DFT results

1. AuGaTe2 [R3m]: DFT-PBEsol formation enthalpy -0.1 eV atom⁻¹
2. R-niobia (100), 19.4 Å thick: revPBE CBM depth below vacuum 4.3 eV; vs experiment: Nb2O5 (phase not stated): electron affinity = 4.25 eV
3. GeSc2Se2Te2 [Imm2]: DFT (LDA) (remark: doubtful: it includes the strain energy of another functional's geometry) formation enthalpy -1.0 eV atom⁻¹
4. thallium bismuth diselenide (11-20) [R-3m], 10.8 Å thick: LAK calculated E_g^dir 0.616 eV
5. nickel monohydride, (001) film, roughly 7 angstroms thick: DFT-PBE lattice parameter a 2.632 Å, vertical distance between the top and bottom atoms 5.926 Å
6. TiNiSi2 [Pmmm], cobalt substitutional on nickel (Co_Ni), substitution level 1/8: DFT-r2SCAN electronic density of states near the Fermi level (within about 0.4 eV) 0.495 states/eV per atom
7. karrooite (magnesium dititanate) [Cmcm], (001) facet, 5.1 Å thick: DFT-PBE calculated energy gap 2.8 eV; vs experiment: bulk MgTi2O5 (Cmcm): band gap = 3.6 eV (298 K)
8. TeSe [P4/mmm], (110) surface, 17.2 Å film: optB88-vdW (remark: doubtful) electronic density of states near the Fermi level (within about 0.2 eV) 0.662 states/eV per atom
9. 1T-tin(IV) selenide [P-3m1]: PBE+D3(BJ) calculated E_g^dir 0.807 eV; vs experiment: smallest direct gap = 1.62 eV (optical measurement)
10. In3AsSb2 [Imm2], neutral antimony monovacancy (V_Sb) (site 2 of 2), biaxial ε_∥ = -0.75% in (100) ({110} in cubic indices), 30 atoms/cell, μ_i from the pure elements: AM05 (remark: doubtful: it includes the strain energy of another functional's geometry) E_form 2.0 eV
11. corundum-type indium sesquioxide (0001) [R-3c], 9.7 Å thick: DFT-PBE CBM depth below vacuum 5.0 eV; vs experiment: In2O3 (Ia-3): electron affinity = 4.5 eV
12. YMn6SnSi3Ge2 [P-6m2]: DFT-PBE magnetization M 0.9 μB per atom
13. HfVS4 [C2/m]: DFT-r2SCAN magnetization M 0.2 μB per atom
14. beta-trisilicon tetranitride (0001), 4.4 Å thick: DFT-HSE06 calculated E_g^dir 2.523 eV; vs experiment: bulk Si3N4 (cubic spinel, Fd-3m): band gap = 4.8 eV (powder, soft X-ray absorption and emission spectroscopy)
15. CuH3K [I4/mcm, #140], substitutional Rb impurity at the K site, 1 in 8: PET-OMat-S (machine-learned potential) substitution energy 0.2 eV
16. Fe2Co3 [I4/mmm], neutral cobalt monovacancy (V_Co) (14-fold site), supercell of 25 atoms: DFT-PBE average outward relaxation of the first-neighbor shell around the defect -0.027 Å, largest displacement of a host atom 0.071 Å
17. tetragonal SiS2 [I-42d], neutral Si-on-S antisite, 24-atom cell: HSE06@PBE (remark: doubtful) calculated widest DOS gap near the Fermi level E_F 1.373 eV
18. ordered W0.5Mo0.5SeTe [P-6m2], antimony substitutional on molybdenum (Sb_Mo), substitution level 1/4: DFT (LDA) calculated energy separation between the highest filled and lowest empty states 0.000 eV
19. delafossite CuInO2 [R-3m], (11-20) surface, 6.7 Å film: PBE+D3 (remark: doubtful: it includes the strain energy of another functional's geometry) E_surf 1.1 J/m2
20. boron nitride (110) [F-43m], 9.0 Å thick: HSE06@PBE calculated energy gap 3.8 eV; vs experiment: bulk BN (zincblende, F-43m): band gap = 6.4 eV (300 K)
21. GaAl2AsSb2 (100) [Imm2], 4.2 Å thick: DFT-PBEsol CBM depth below vacuum 3.8 eV
22. ordered Sn0.125Ge0.75Si0.125 [P3m1], neutral interstitial germanium (Ge_i), pure-element reservoirs, 32-atom supercell: DFT-r2SCAN E_form 3.2 eV
23. chalcopyrite CuGaSe2 [I-42d], (110) surface, 7.9 Å film: DFT-PBEsol E_surf 0.4 J/m2
24. In2AlSbAs2 [P3m1], (11-20) surface, 4.4 Å film: DFT-PBE mean nearest-neighbor separation 2.567 Å, separation of the film's two opposite outermost atomic planes 3.268 Å, minimum interatomic distance 2.429 Å
25. AlScGaN3 (110) [I4mm], 4.3 Å thick: vdW-DF calculated energy gap 1.4 eV
26. Ga2Al2SiO8 [C2/m], (001) surface, 7.5 Å film: DFT-PBEsol CBM depth below vacuum 5.3 eV
27. InAlO3 [R32], N substituting for O (next to 2 Al and 2 In), 1 in 24: DFT (LDA) total spin magnetic moment of the cell 1 Bohr magnetons, highest spin moment of any atom 0.739 Bohr magnetons
28. AlBN2 [P3m1], neutral N vacancy (next to 1 B), under -1% of biaxial strain in the (0001) plane, 36-atom cell: DFT-PBE calculated widest DOS gap near the Fermi level E_F 2.587 eV, calculated energy separation between the highest filled and lowest empty states 0.694 eV
29. Ti5Al2C3 MAX phase: DFT (LDA) electronic density of states near the Fermi level (within about 0.4 eV) 0.361 states/eV per atom
30. CaZn2Sb2 [P-3m1], (10-11) surface, 10.4 Å film: SevenNet-l3i5 (machine-learned potential) E_surf 0.3 J/m2
31. ordered MnSi0.5Ge0.5 [P2_1]: DFT-PBE magnetization M 0.5 μB per atom; vs experiment: MnSi0.5Ge0.5 (alloy, B20 cubic chiral, P213): saturation moment per atom = 0.5 μB (high-field magnetization)
32. In3Ga3Se4Te2, sheet: DFT-PBEsol hole eff. mass (directional harmonic avg.) 0.256 m_e